- Na3Cl2Br (space group P-6m2), (0001) in-plane biaxial strain of -3%: PBEsol lattice constant a 3.825 Å, lattice constant c 10.65 Å, density 2.704 g/cm³, mean distance to the nearest neighbour 2.810 Å, shortest distance from Cl to its first shell of neighbours 2.785 Å, longest distance from Cl to its first shell of neighbours 2.830 Å
- H4NF (space group P63mc): PBE+D3 volume 10 Å³/atom [experimental value: volume 10.17 Å³/atom (diffraction)]